{"compound": "Ba8Nb15AsO48", "space_group": "Cm", "method": "r²SCANh", "formation energy [eV per atom]": -3.0}
{"compound": "HgCd7Te8", "space_group": "F-43m", "method": "r²SCAN+rVV10", "net magnetic moment [μB per atom]": 0.0}
{"compound": "BiScO3", "space_group": "C2/c", "method": "DFT (r2SCAN)", "volume [Å³ per atom]": 14, "experiment": "BiScO3 (C2): volume 13.73 Å³/atom (diffraction)"}
{"compound": "Bi3(Se2O5)(SeO3)3F", "space_group": "P2_1", "method": "hybrid DFT (HSE06)", "theoretical band gap [eV]": 4.9}
{"compound": "Ca5Al2Sb6", "space_group": "Pbam", "system": "(041) face", "method": "DFT (r2SCAN)", "surface energy [J/m²]": 0.6}
{"compound": "KBO2", "space_group": "R-3c", "method": "hybrid DFT (HSE06)", "theoretical band gap [eV]": 6.0}
{"compound": "In2Te5(I)", "method": "r²SCAN+rVV10", "bulk modulus [GPa]": 19}
{"compound": "Cu8MnAl7O16", "space_group": "C2/m", "system": "(31-1) face", "method": "DFT (r2SCAN)", "surface energy [J/m²]": 1.4}
{"compound": "Na2Sb3Te6", "space_group": "C2/m", "system": "(001) face", "method": "r²SCAN+rVV10", "work function [eV]": 3.0}
{"compound": "ScNi2Ge", "space_group": "P6_3/mmc", "method": "DFT (r2SCAN)", "volume [Å³ per atom]": 14}
{"compound": "LiNdGeO4", "space_group": "Pbcn", "system": "(001) surface", "method": "DFT (r2SCAN)", "remark": "4f levels left out", "ionization potential [eV]": 7.4}
{"compound": "AgZn2InPo4", "space_group": "I-42m", "method": "r²SCAN+rVV10", "net magnetic moment [μB per atom]": 0.0}
{"compound": "AlTi2V2N3", "space_group": "P6_3/mmc", "system": "(10-10) face", "method": "RPBE", "adsorption energy of O by RPBE [eV]": -1.616}
{"compound": "Na2ZnSnO4", "space_group": "P2/m", "method": "hybrid DFT (HSE06)", "theoretical band gap [eV]": 3.4}
{"compound": "LiMg3VO5", "space_group": "Cm", "method": "r²SCAN+U", "volume [Å³ per atom]": 9}
{"compound": "Mg4Hg4Si8P15N", "space_group": "P1", "system": "gap: own, wavelength: 589, thickness: 500", "method": "r²SCAN with independent particles and r²SCANh's gap, at long wavelengths", "long-wave refractive index by independent particles": 3.02, "long-wave birefringence by independent particles": 0.102}